formula; space group; case; functional; mean atomic volume [A^3/atom]; experiment
Ta5Mn4Ni; P4/mmm, #123; P = 4 GPa; r2SCAN; 14; -
TiPt2S3Se3; P3m1, #156; -; r2SCAN+D3(BJ); 21; -
TlAlPAs; Pmm2, #25; -; r2SCAN; 25; -
C10H8N2S2; P2_1/c, #14; P = 1 GPa; rVV10; 10; C10H8N2S2 (P21/c) at ambient pressure: volume = 10.94 Å³/atom (153 K, diffraction)